{"formula": "Cu4I3Cl", "sg": "P-43m", "case": "-0.5% biaxial strain in the (001) plane", "xc": "DFT-r2SCAN", "hole mass (harmonic mean over directions) [m_e]": 0.596, "energy relative to the unstrained cell [meV/atom]": 0.495, "mean in-plane stress, positive in tension [GPa]": -0.248}
{"formula": "Cd2Mg4S5Se", "sg": "P3m1", "case": "+1.5% shear strain between [11-20] and [0001]", "xc": "DFT-r2SCAN", "hole mass (harmonic mean over directions) [m_e]": 0.506, "energy relative to the unstrained cell [meV/atom]": 0.279, "shear stress [GPa]": 0.248}
{"formula": "C8H18N2Se4", "sg": "C2/m", "xc": "optB88-vdW", "hole mass (harmonic mean over directions) [m_e]": 2.636}
{"formula": "C7H6Bi2", "sg": "P21", "xc": "r2SCAN+rVV10", "remark": "doubtful", "hole mass (harmonic mean over directions) [m_e]": 0.875}
{"formula": "In2HfCl6", "sg": "P-3m1", "xc": "DFT (LDA)", "hole mass (harmonic mean over directions) [m_e]": 0.812}
{"formula": "PbHfSe3", "sg": "Pm-3m", "xc": "DFT-HSE06", "remark": "doubtful", "hole mass (harmonic mean over directions) [m_e]": 0.561}
{"formula": "wurtzite GaP", "case": "+1.12% shear strain between [1-100] and [11-20]", "measured": "unstrained GaP (F-43m): hole mass = 0.67 m_e (300 K)", "xc": "LMBJ", "hole mass (harmonic mean over directions) [m_e]": 0.368}
{"formula": "Ga2Se2Te", "sg": "I41md", "case": "+1.5% biaxial strain in the (001) plane, other dimensions held", "xc": "DFT (LDA)", "hole mass (harmonic mean over directions) [m_e]": 0.370, "energy relative to the unstrained cell [meV/atom]": 2.792, "mean in-plane stress, positive in tension [GPa]": 1.036}
{"formula": "COTe", "sg": "R3m", "case": "at 1 GPa", "xc": "r2SCAN+D3(BJ)", "hole mass (harmonic mean over directions) [m_e]": 1.251}
{"formula": "Sc5Ga3N8", "sg": "C222", "xc": "DFT-r2SCAN", "hole mass (harmonic mean over directions) [m_e]": 0.469, "energy relative to the P2/m order [meV/atom]": 10.13}
{"formula": "ZrSiC2", "sg": "P3m1", "xc": "DFT-r2SCAN", "hole mass (harmonic mean over directions) [m_e]": 0.341}
{"formula": "AgPbSeF", "sg": "P4/nmm", "case": "-1% biaxial strain in the (001) plane", "xc": "DFT-PBEsol", "hole mass (harmonic mean over directions) [m_e]": 0.543, "energy relative to the unstrained cell [meV/atom]": 1.043, "mean in-plane stress, positive in tension [GPa]": -0.867}
{"formula": "Mo4Te7Se", "sg": "Cm", "case": "-3.6% biaxial strain in the (100) plane", "xc": "rev-vdW-DF2", "remark": "doubtful: two programs disagree under rev-vdW-DF2", "hole mass (harmonic mean over directions) [m_e]": 0.707, "energy relative to the unstrained cell [meV/atom]": 34.35}
{"formula": "MgGeAs2", "sg": "I-42d", "case": "+1.2% biaxial strain in the (100) plane", "xc": "GLLB-SC", "hole mass (harmonic mean over directions) [m_e]": 0.217}
{"formula": "Al5Sb3Se3", "sg": "Pmm2", "case": "+1.6% uniaxial strain along [010]", "xc": "DFT-PBEsol", "hole mass (harmonic mean over directions) [m_e]": 0.260, "energy relative to the unstrained cell [meV/atom]": 1.440, "uniaxial stress, positive in tension [GPa]": 1.046}
{"formula": "HfTi2SiO8", "sg": "Pmmn", "xc": "GAM", "hole mass (harmonic mean over directions) [m_e]": 2.297}
{"formula": "chalcopyrite CuGaTe2", "case": "+0.5% uniaxial strain along [110]", "measured": "CuGaTe2 (I-42d): hole mass = 0.65 m_e (powder, doped, 300 K, density-of-states mass from measured Seebeck and Hall data)", "xc": "GLLB-SC", "hole mass (harmonic mean over directions) [m_e]": 0.160}
{"formula": "Cd5BeS3Te3", "sg": "Cm", "xc": "mTASK", "hole mass (harmonic mean over directions) [m_e]": 0.431}
{"formula": "CsHgGaF6", "sg": "P312", "case": "+4.5% shear strain between [11-20] and [1-100]", "xc": "DFT-r2SCAN", "remark": "doubtful", "hole mass (harmonic mean over directions) [m_e]": 9.214}
{"formula": "SiO2", "sg": "P6222", "case": "-0.8% uniaxial strain along [0001]", "xc": "optB88-vdW", "remark": "doubtful", "hole mass (harmonic mean over directions) [m_e]": 2.789}
{"formula": "Cd2SnZn2Te5", "sg": "Cm", "case": "Cm order with 53% unlike pairs", "xc": "DFT-PBEsol", "remark": "doubtful", "hole mass (harmonic mean over directions) [m_e]": 1.189}
{"formula": "Sr5Te4Se", "sg": "C2/m", "xc": "DFT-PBEsol", "hole mass (harmonic mean over directions) [m_e]": 0.341}
{"formula": "Kr", "sg": "Fm-3m", "xc": "DFT (LDA)", "remark": "doubtful", "hole mass (harmonic mean over directions) [m_e]": 1.353}
{"formula": "Ni2In-type BaF2", "xc": "DFT-r2SCAN", "hole mass (harmonic mean over directions) [m_e]": 2.391, "median energy of the optical transitions [eV]": 13.59}
{"formula": "Ga2Si2O7", "sg": "C2/m", "case": "-2.4% uniaxial strain along [001]", "xc": "TASK", "hole mass (harmonic mean over directions) [m_e]": 1.721}
{"formula": "MgCuAgI4", "sg": "Ama2", "xc": "DFT-PBEsol", "hole mass (harmonic mean over directions) [m_e]": 0.779, "energy relative to the I-4 order [meV/atom]": 6.171}
{"formula": "C6H22Br4N2Sn", "sg": "P-1", "case": "at 4 GPa", "xc": "rVV10", "hole mass (harmonic mean over directions) [m_e]": 1.901}
{"formula": "Rb2SnSeTe", "sg": "P21/m", "xc": "DFT-PBEsol", "hole mass (harmonic mean over directions) [m_e]": 0.399, "median energy of the optical transitions [eV]": 3.244}
{"formula": "Ba3Bi4O9", "sg": "R32", "xc": "DFT-r2SCAN", "hole mass (harmonic mean over directions) [m_e]": 0.504}
{"formula": "C8H6N2O2S4", "sg": "P-1", "xc": "optB86b-vdW", "hole mass (harmonic mean over directions) [m_e]": 0.955}
{"formula": "C7H5ClO2", "sg": "P21", "xc": "DFT (LDA)", "remark": "doubtful", "hole mass (harmonic mean over directions) [m_e]": 3.240}
{"formula": "AgCNS", "sg": "C2/c", "xc": "DFT-PBEsol", "hole mass (harmonic mean over directions) [m_e]": 1.053}